How well do first-principles methods describe Sc3Rh5B2 (P4/mbm)?

Volume. Calculations give 13.67 Å³/atom with r2SCAN+rVV10, 14.02 Å³/atom with GGA-PBE and 13.79 Å³/atom with r²SCAN. Experiment gives 13.68 Å³/atom (diffraction).